First-principles data

millerite (NiS) [R3m] was studied in r²SCAN+rVV10, where its N(E) within ~0.4 eV of EF equals 0.502 states/eV per atom. Experiment gives ZrN (Fm-3m) a bulk modulus of 248 GPa. rock-salt ZrN was studied in r2SCAN meta-GGA, where its bulk modulus B equals 264 GPa. P_Ge (site 2 of 3) in SnGe [P3m1, #156] (site fraction 1/12) was studied in DFT (PBEsol), where its N(E) within ~0.4 eV of EF equals 0.208 states/eV per atom. Within rev-vdW-DF2, neutral v_Ge in GeSb2STe3 [R3m, #160] (supercell size: 28 atoms) is found to have an average outward displacement of the defect's nearest neighbors of -0.149 Å and a max. displacement of host atoms of 0.197 Å. Within HSE06 hybrid DFT, the Sr2HfSnO6 (100) surface [I4/m, #87] (5.8 Å slab) is found to have a theoretical direct gap Eg,dir of 4.416 eV. Within rigid-ion Morse (force field), Sn2SiGeO8 [Imm2, #44] is found to have a highest zone-center phonon frequency of the computed cell of 972.1 cm^-1. Within HSE06@PBE, SrHfTaNbO8 [Cm] is found to have a theoretical band gap of 4.97 eV. InGa2Al2As5 [R3m] was studied in DFT (PBEsol), where its lowest Γ-point phonon frequency excluding acoustic modes (imaginary reported as negative) equals 37.83 cm^-1. Within r2SCAN meta-GGA, the (001) surface of Mg4Zn3O7 [C2/m] (13.4 Å film) is found to have an ionisation energy of 5.50 eV. the NaGe2N3 (110) surface [Cmc21, #36] (15.1 Å slab) was studied in HSE06@PBE, where its electron affinity equals 2.34 eV. Within HSE06 hybrid DFT, NaLiN2O6 [R-3, #148] is found to have a theoretical band gap of 5.01 eV. The (100) surface of YAgTe2 [P-421m] (6.9 Å film) was studied in HSE06@PBE, where its theoretical direct gap Eg,dir equals 2.077 eV. InGa3Al2P6 [P1, #1] was studied in r2SCAN meta-GGA, where its cell volume per atom equals 21.2 Å^3/atom. Within HSE06@PBE, the (11-20) surface of Li3AgPCl [R3m] (7.1 Å film) is found to have a theoretical direct gap Eg,dir of 2.637 eV. Within PET-OMAD-S (machine-learned potential), MgZnO2 [R3m] is found to have a cell volume per atom of 11.9 Å^3/atom. Hf2TiVO8 [C222] was studied in DFT (PBEsol) (remark: doubtful: the cell and its end members may not have kept one structure), where its E_mix (ref. Ti3VO8 and Hf3VO8, both C222) equals 11.04 meV/atom. Within DFT (PBEsol), the hexagonal WSi2 (0001) surface (6.6 Å slab) is found to have a specific surface energy of 2.27 J m-2. Within HSE06+D4, the In2CS (11-20) surface [P3m1, #156] (7.6 Å slab) is found to have an ionisation energy of 5.30 eV. Within DFT-LDA, Ga_Mg in MgIn2Se4 [R-3m, #166] (site fraction 1/4) (remark: doubtful: it includes the strain energy of another functional's geometry) is found to have an energy of substitution of 1.88 eV. As measured, MoSSe (Janus 1H monolayer, P3m1) has an optical gap of 1.75 eV (monolayer, 77 K, photoluminescence). An atomically thin sheet of MoSSe [Pnma, #62] (N = 4 layers) was studied in r²SCAN+D3(BJ)-ATM, where its theoretical band gap equals 1.17 eV. Within CHGNet 0.3.0 (machine-learned potential), the FeSbO4 (110) surface [I41md, #109] (9.4 Å slab) is found to have a specific surface energy of 0.82 J m-2. In_Cd in BaCdAsF [P4/nmm, #129] (site fraction 1/8) was studied in DFT-LDA, where its theoretical largest energy gap near the Fermi level equals 0.456 eV and its theoretical ε(lowest unoccupied) − ε(highest occupied) equals 0.000 eV. A neutral Al vacancy (next to 8 Al and 4 Mg) in MgAl3 [Cmmm] (32-atom cell) was studied in DFT (PBEsol), where its average outward displacement of the defect's nearest neighbors equals -0.022 Å and its max. displacement of host atoms equals 0.086 Å. Within PBE+D3(BJ), an atomically thin sheet of SnSSe [C2/m, #12] (N = 2 layers) is found to have an electron affinity of 5.25 eV.